Computed values

ordered CdS0.375Se0.625 (P3m1), neutral Se self-interstitial, 48-atom cell, chemical potentials of the pure elements by DFT-r2SCAN => defect formation enthalpy ΔHf 1.43 eV
Ta2CN(110) surface (Cmc21), 4.1 Å slab by DFT-r2SCAN => electronic DOS in a window of about ±0.2 eV centered on the Fermi energy 0.643 states/eV per atom
Pt5Ag4 (I4/mmm) by WC => electronic DOS in a window of about ±0.4 eV centered on the Fermi energy 0.788 states/eV per atom
MgTm (Pm-3m) by r²SCAN-L => net magnetization 0.71 μ_B/atom
Ba4Ge2O (P21/m), Al dopant on a Ge site (site 1 of 2), sublattice concentration 1/8 by HSE12s => electronic DOS in a window of about ±0.4 eV centered on the Fermi energy 0.343 states/eV per atom
CaLaAgSi3 (Fmmm), As dopant on a Si site (site 1 of 2), sublattice concentration 1/12 by DFT-PBEsol => electronic DOS in a window of about ±0.4 eV centered on the Fermi energy 0.372 states/eV per atom
Ba3SrTa2O9 (P-3m1) by r²SCAN+rVV10 => average volume per atom 15.4 A^3/atom [observed: Ba3SrTa2O9 (P63/mmc): volume 16.34 Å³/atom (diffraction)]
K2Zn2ScInCl12 (C2) by DFT-PBEsol => average volume per atom 27.3 A^3/atom